First-principles data

- ordered Ge$_{0.75}$Si$_{0.25}$ in R3m, No. 160: PET-OMAD-S (machine-learned potential) volume 22.0 Å³/atom
- Hg$_{2}$Zn$_{3}$Se$_{4}$Te in R3m, No. 160, under an applied pressure of 6 GPa: r²SCANh volume 24.2 Å³/atom
- 1T-platinum ditelluride: PBEsol+SOC volume 24.4 Å³/atom; vs experimental value: volume = 24.43 Å³/atom (diffraction)
- dihafnium nitride in Pnnm, No. 58: DFT (PBEsol) volume 15.0 Å³/atom
- anti-ThCr2Si2-type La$_{2}$BiO$_{2}$: hybrid DFT (HSE06) volume 23.6 Å³/atom
- AlGa$_{3}$P$_{2}$As$_{2}$ in P3m1, No. 156, under an applied pressure of 4 GPa: PET-MAD-S 1.6 (machine-learned potential) volume 20.5 Å³/atom
- BeZn4S4Te in R3m: hybrid DFT (HSE06) volume 20.5 Å³/atom
- TaNb$_{2}$Mo$_{5}$ in I4/mmm, No. 139: PET-OMat-S (machine-learned potential) volume 16.6 Å³/atom